Simulation summary

HISS run on wurtzite-stannite Cu2HgGeS4 (Pmn21) finished: calculated maximum gap around the Fermi energy = 1.842 eV, calculated E_LUMO − E_HOMO = 1.842 eV [expt.: band gap 1.6 eV (high-temperature orthorhombic)]
hybrid DFT (HSE06) run on chalcopyrite SnCdP₂, F substitutional on P, 1 in every 16 substituted finished: calculated maximum gap around the Fermi energy = 1.192 eV, calculated E_LUMO − E_HOMO = 1.192 eV [expt.: undoped SnCdP2 (chalcopyrite, I-42d): band gap 1.17 eV]
DFT (PBEsol) run on CsHPtF₆ (C2), neutral F self-interstitial, periodic cell with 36 atoms finished: calculated maximum gap around the Fermi energy = 2.349 eV, calculated E_LUMO − E_HOMO = 0.000 eV
DFT (r2SCAN) run on BeCs₄P₂ (R-3m) finished: calculated maximum gap around the Fermi energy = 1.376 eV, calculated E_LUMO − E_HOMO = 1.376 eV
hybrid DFT (HSE06) run on TiO₂-II (Pbcn), Fe substitutional on Ti, 1 in every 8 substituted finished: calculated maximum gap around the Fermi energy = 1.521 eV, calculated E_LUMO − E_HOMO = 1.521 eV, net spin magnetic moment per cell = 4 Bohr magnetons, highest spin moment of any atom = 3.530 Bohr magnetons [expt.: TiO2 (Pbcn): band gap 3.18 eV (powder, nanostructure, valence-loss EELS and UV-VIS diffuse reflectance)]
DD-r2SCANH run on VNbO₅ (C2/m), Mo substitutional on Nb, 1 in every 6 substituted (remark: doubtful) finished: calculated maximum gap around the Fermi energy = 2.444 eV
hybrid DFT (HSE06) run on MgRbBO₃ (P2₁3), neutral B self-interstitial, periodic cell with 24 atoms finished: calculated maximum gap around the Fermi energy = 3.845 eV, calculated E_LUMO − E_HOMO = 1.851 eV, net spin magnetic moment per cell = 1 Bohr magnetons, highest spin moment of any atom = 0.076 Bohr magnetons
hybrid DFT (HSE06) run on zinc-blende GaN (F-43m), Sb substitutional on Ga, 1 in every 16 substituted finished: calculated maximum gap around the Fermi energy = 1.785 eV, calculated E_LUMO − E_HOMO = 1.308 eV [expt.: undoped GaN (F-43m): band gap 3.28 eV]